crystal & space group & case & theory & result & experimental value \\
\hline
HfP2O6F2 & P-3m1 & - & r2SCAN+D4 & volume 13.6 Å^3/atom & - \\
Na2ReO4Cl & P-4 & - & HSE06 & calculated smallest direct band-gap energy Eg,dir 4.44 eV & - \\
Li7N2Br & R-3m & - & HSE06 & calculated smallest direct band-gap energy Eg,dir 2.55 eV & - \\
YRhSi & P4/nmm & - & r2SCAN & magnetic moment 0.10 Bohr magnetons per atom & - \\
TlVCl3 & Pnma & - & r2SCAN+U & volumetric mass density 4.71 g/cm3; energy above the convex hull of competing phases -16 meV atom⁻¹ & - \\
Li4SiO4 & Cmcm & - & DD-r2SCANH & DD-r2SCANH minimum direct gap minus fundamental gap 0.00 eV & - \\
BaZnOTe & R3m & - & HSEsol & magnetic moment 0.00 Bohr magnetons per atom & - \\
LiCrTiO4 & Imma & - & r2SCAN+U & volumetric mass density 3.94 g/cm3 & - \\
BaBi2O2F4 & I4/mmm & - & HSE06 & calculated smallest direct band-gap energy Eg,dir 4.43 eV & - \\
Cs2CdMnF6 & Fm-3m & - & r2SCAN & volumetric mass density 5.35 g/cm3; energy above the convex hull of competing phases -3 meV atom⁻¹; cohesive energy Ec 3.95 eV per atom & - \\
ZnGa2GeN4 & I-4 & - & r2SCANh & calculated band-gap energy 2.75 eV & ZnGa2GeN4 (alloy, P63mc): band gap = 3.02 eV \\
Ba2OS & R-3m & - & HSE06 & calculated smallest direct band-gap energy Eg,dir 3.21 eV & - \\
TlBa2NbO6 & Fm-3m & - & r2SCANh & calculated smallest direct band-gap energy Eg,dir 3.87 eV; volumetric mass density 7.47 g/cm3; energy above the convex hull of competing phases -31 meV atom⁻¹ & - \\
Cs2CoO3 & C2 & - & r2SCAN+U & volumetric mass density 4.21 g/cm3; energy above the convex hull of competing phases 90 meV atom⁻¹ & - \\
ordered Ga0.25Al0.75N & P6_3mc & - & r2SCAN & heat of formation -1.38 eV per atom & - \\
ScPtAs & F-43m & - & a learned potential & energy of the lowest competing structure found in a search relative to this crystal (both relaxed with a machine-learning potential, not DFT) 15 meV atom⁻¹ & - \\
GaI2Br & P21/c & - & r2SCAN+D4 & volume 39.9 Å^3/atom & - \\
AgSbSe2 & P-3m1 & - & HSEsol & magnetic moment 0.00 Bohr magnetons per atom & - \\
AcThS3 & Pnma & - & r2SCAN+rVV10 & shear elastic modulus 46 GPa; Young modulus 117 GPa & - \\
Ti2InC MAX phase & - & - & r2SCAN & heat of formation -0.79 eV per atom & - \\
CsAc2CuSe4 & Cmcm & - & HSE06 & calculated smallest direct band-gap energy Eg,dir 2.06 eV & - \\
Re2IrGa & Cmcm & - & r2SCAN & magnetic moment 0.00 Bohr magnetons per atom & - \\
Ti2NiSb6 & I4/m & - & r2SCAN & volume 21.2 Å^3/atom & - \\
SrPtSi3 & I4mm & - & r2SCAN+rVV10 & magnetic moment 0.00 Bohr magnetons per atom & - \\
K2OsBr6 & P2_1/c & - & r2SCAN+rVV10 & volume 29.6 Å^3/atom & K2OsBr6 (Fm-3m): volume = 30.35 Å³/atom (diffraction) \\
Pb2ZnTeO6 & R-3 & - & r2SCANh & calculated smallest direct band-gap energy Eg,dir 3.47 eV; volumetric mass density 9.15 g/cm3; energy above the convex hull of competing phases 34 meV atom⁻¹ & - \\
CrIr3ZnGa & P4/nmm & - & r2SCAN & volumetric mass density 15.47 g/cm3; energy above the convex hull of competing phases 15 meV atom⁻¹; cohesive energy Ec 5.19 eV per atom; total density of states (TDOS) at EF 0.29 per eV per atom & - \\
Cs2Sn5S11 & P1 & spin polarisation off & r2SCAN & calculated smallest direct band-gap energy Eg,dir 1.19 eV & - \\
TlF3 & Fd-3m & - & r2SCAN & B0 33 GPa & - \\
RbAlO2 & Fd-3m & - & HSE06 & volume 16.2 Å^3/atom & volume = 15.47 Å³/atom (diffraction) \\
NiIr2Zn5 & Pbam & - & r2SCAN+rVV10 & heat of formation -0.26 eV per atom & - \\
cubic BaF2 & Fm-3m & - & r2SCAN & heat of formation -4.19 eV per atom & formation enthalpy = -1209 kJ/mol (fluorite) \\